Simulation summary

Q: What does GGA-PBEsol give for NbO4Sc [I41/a]?
A: The computed band gap is 3.34 eV.
In the lab, NbO4Sc (monoclinic wolframite-type, P2/c) shows a band gap of 4.8 eV (powder, UV-vis diffuse reflectance).

Q: What does r2SCAN+rVV10 give for CoNiZr2 [P21/m] (-1% equibiaxial strain in (001))?
A: The computed band gap is 0.00 eV.

Task: estimate the HSE result for ordered SnS1.75Se0.25 [R3m] (3 GPa).
Answer: computed band gap 1.69 eV

Q: What does BEEF-vdW give for Ca2In3Zn [Cm]?
A: The computed band gap is 0.00 eV.